First-principles data

| formula | symmetry | system | theory | calculated direct band gap [eV] | experiment |
|---|---|---|---|---|---|
| SnZrS₂Se₂ | C2, monoclinic | under uniaxial strain of -1.5% in the [010] direction | PBE0@PBE | 2.804 | - |
| SiC₄ | R3m, rhombohedral | - | GFN1-xTB (tight binding) | 2.194 | - |
| MgS | P6₃mc, hexagonal | - | DFT (r2SCAN) | 4.303 | - |
| ReMoS4 | - | sheet | HSE06@PBE | 1.281 | - |
| BiSnSbTe₄ | - | two-dimensional crystal, uniaxial strain of +3% in the sheet plane, transverse to the shortest primitive vector, no Poisson relaxation | LAK | 0.900 | - |
| cubic SrHfO3 | Pm-3m | - | GW (G0W0@PBE) | 5.823 | SrHfO3 (Pnma): band gap 6.1 eV (film, spectroscopic ellipsometry) |
| MgZnO2 | P-6m2 | -0.5% biaxial strain in the (10-10) plane | DFT (r2SCAN) | 2.549 | MgZnO2 (alloy, P63mc): band gap 4.5 eV (film) |
| HfZrO4 | P4/mmm | - | HSE06@PBE | 5.301 | - |
| SiCO4 | Cmmm | at 10 GPa | HSE06@PBE | 4.101 | - |
| ZnSiN2 | R3m | - | DFT-LDA | 0.804 | - |
| ordered KCl₀.₅Br₀.₅ | R3̄m, rhombohedral | - | HSE06@PBE | 5.589 | - |
| SnLiKN₂ | P4̄m2, tetragonal | ε_biax = -1% in the (100) plane | HSE06@PBE | 1.731 | - |
| ordered Ba₀.₅Sr₀.₅TiO₃ | Amm2, orthorhombic | +1.5% strain along [001], no Poisson relaxation | DFT (PBE) | 2.325 | Ba0.5Sr0.5TiO3 (alloy, Pm-3m): smallest direct gap 3.96 eV (film, optical transmittance) |
| ZrO2 | Fm-3m | at 16 GPa | hybrid DFT (HSE06) | 5.767 | ZrO2 (monoclinic, P21/c) at ambient pressure: smallest direct gap 5.3 eV (electron energy loss spectroscopy) |
| alpha-Ga₂O₃ | R3̄c, rhombohedral | - | PBE0@PBE | 5.324 | smallest direct gap 5.3 eV (α (corundum)) |
| cristobalite-like BPO₄ | - | ε_biax = +1.5% in the (001) plane | HSE06@PBE | 9.640 | - |
| ideal beta-cristobalite GeO₂ | - | cell parameters taken from TiO₂ | GW (G0W0@LDA) | 3.431 | unstrained GeO2 (rutile, P42/mnm): optical gap 5.35 eV (direct-allowed transition) |
| InSc₂YN₄ | I4̄m2, tetragonal | - | DFT (PBEsol) | 0.667 | - |
| α-quartz SiO₂ | - | ε_biax = +2.4% in the (0001) plane | DFT (PBEsol) | 5.909 | unstrained SiO2 (P42/mnm): optical gap 8.75 eV (single crystal, 290 K, optical absorption threshold) |
| beta-GaSe | P6₃/mmc, hexagonal | - | DFT (PBEsol) | 0.735 | smallest direct gap 1.97 eV (powder, diffuse reflectance) |
| defect chalcopyrite Al₂CdS₄ | I4̄, tetragonal | ε_biax = +2.4% in the (110) plane | PBE0@PBE | 4.443 | unstrained Al2CdS4 (tetragonal, I-4): band gap 4.2 eV (approximate) |
| ordered Sn₀.₁₂₅Si₀.₈₇₅ | I4̄2m, tetragonal | - | DFT-LDA | 0.523 | - |
| Cd2ZnCl6 | - | sheet, on the lattice of Mg2ZnCl6 | DFT (PBE) | 4.063 | - |
| ordered AlIn₀.₅Ga₀.₅O₃ | P6̄m2, hexagonal | - | DFT (PBEsol) | 1.979 | - |
| SnHfSr₂O₆ | I4/m, tetragonal | - | hybrid DFT (HSE06) | 5.970 | - |
| InGa7Se8 | P3m1 | - | DFT-LDA | 0.482 | - |
| WSSe | - | two-dimensional crystal | HSE06@PBE | 2.423 | - |
| LaBiAl2O6 | I-42m | +1.5% uniaxial strain along [100] | DFT (PBEsol) | 2.546 | - |
| ordered ZnS₀.₅Se₀.₅ | P3m1, trigonal | ε_biax = +1% in the (112̄0) plane | HSE06@PBE | 2.362 | - |
| cubic ZrPbO₃ | - | - | HSE06@PBE | 3.480 | - |
| CsAgO | I4/mmm | started as I4/mmm | HSE06@PBE | 2.955 | - |
| ordered GeHf₀.₅Zr₀.₅O₃ | P4mm, tetragonal | - | HSE06@PBE | 3.209 | - |